Simulation summary

## PtPd2(001) surface (I4/mmm), d_slab = 17.8 Å
GGA-PBE results
electron work function: 5.05 eV

## TaSe2 (P6_3/mmc), 2D slab, 4L
PBE+D3(BJ) results
electron work function: 5.42 eV
lab value: TaSe2 (P63/mmc): work function = 5.5 eV (film, 4 layers, in-situ ultraviolet photoemission)

## Zr3Al, (111) slab, ca. 8 Å thick, outermost aluminum exchanged for thallium
r²SCAN results
electron work function: 4.14 eV

## AuSn, (10-10) slab, thickness ≈ 12 Å
GGA-PBE results
electron work function: 4.24 eV

## TaSi(0001) surface (P6_3/mmc), d_slab = 9.8 Å
r²SCAN results
electron work function: 4.56 eV

## NbMo2CN2 (P3m1), (11-20) surface, 5.8 Å film
r²SCAN results
electron work function: 4.30 eV

## PdNiSi2(010) surface (Pmc2_1), d_slab = 17.5 Å
GGA-PBEsol results
electron work function: 4.38 eV

## TiGaSb(100) surface (Fdd2), d_slab = 3.9 Å
LDA results
electron work function: 4.53 eV

## MgMnGe(001) surface (P4/nmm), d_slab = 6.4 Å
GGA-PBE results
electron work function: 3.05 eV

## ordered W0.5Mo0.5Si2(100) surface (C2/m), d_slab = 15.7 Å
optB88-vdW results
electron work function: 4.55 eV

## WReS4 (Cm), sheet, 1 layer
LDA results
electron work function: 4.58 eV

## Co, (0001) slab, thickness ≈ 14 Å
GGA-PBE results
electron work function: 4.95 eV

## CaAg(001) surface (Cmcm), d_slab = 4.7 Å
r2SCAN+rVV10 results
electron work function: 3.25 eV

## RuCuBC (Amm2), (010) surface, 3.5 Å film
GGA-PBEsol results
electron work function: 4.84 eV

## rock-salt ZrC(001) surface, d_slab = 7.1 Å
LDA results
electron work function: 4.16 eV
lab value: ZrC (Fm-3m): work function = 3.8 eV

## 1T-TaS2, 2D slab, layer count 1
PBE+D3(BJ) results
electron work function: 5.04 eV
lab value: TaS2 (P-3m1): work function = 5.2 eV

## MnSe, (001) slab, ca. 8 Å thick, outermost manganese exchanged for iron
GGA-PBEsol results
electron work function: 4.46 eV

## Nb2VSn(010) surface (Ama2), d_slab = 7.3 Å
r²SCAN results
electron work function: 4.52 eV

## TaNbC2 (R-3m), (10-10) surface, 4.5 Å film
GGA-PBEsol results
electron work function: 4.45 eV

## Ru3RhCo2Al6(100) surface (P2/m), d_slab = 6.2 Å
GGA-PBEsol results
electron work function: 4.83 eV

## PbSiAs2 (R3m), 2D slab, 3L
GGA-PBE results
remark: doubtful
electron work function: 3.54 eV

## HfPdSi, (001) slab, ca. 11 Å thick, outermost silicon exchanged for lead
LDA results
electron work function: 4.03 eV

## PdRu3(111) surface (Pm-3m), d_slab = 8.7 Å
GGA-PBEsol results
electron work function: 5.17 eV

## ZrS(110) surface (P4/nmm), d_slab = 5.1 Å
GGA-PBE results
electron work function: 3.20 eV